Simulation summary

revPBE gives Ca2 N1 in R-3m ((0001) plane strained biaxially by -0.75%) a density of states within about 0.2 eV of the Fermi energy of 0.279 states/eV per atom, a mean Fermi speed of 4.957 10⁵ m/s, an orientationally averaged unscreened plasma frequency of 2.771 eV, a basal-plane Drude plasma energy ħω_p of 3.333 eV, a Drude plasma frequency for light polarized along c of 0.902 eV and a direction-averaged ρλ of 32.20 10⁻¹⁶ Ω m². Experiment gives unstrained Ca2 N1 (R-3m) a plasma energy of 2.78 eV (Drude-Lorentz fit to reflectivity).
PBEsol predicts that Ag1 Mo3 in Pm-3m has a density of states within about 0.2 eV of the Fermi energy of 0.603 states/eV per atom, a mean Fermi speed of 6.351 10⁵ m/s, a VRH shear modulus G of 97.29 GPa, a VRH Young's modulus of 257.6 GPa, a single-crystal elastic constant C11 of 303.8 GPa and a single-crystal elastic constant C12 of 214.4 GPa.
PBEsol gives fcc VH2 a density of states within about 0.2 eV of the Fermi energy of 0.453 states/eV per atom and a mean Fermi speed of 3.555 10⁵ m/s.
LDA predicts that Ga1 Ti2 in P6_3/mmc ((0001) plane strained biaxially by -3%) has a density of states within about 0.2 eV of the Fermi energy of 0.969 states/eV per atom, a strain energy per atom of 29.27 meV/atom and a ⟨σ∥⟩ (tension positive) of -11.12 GPa.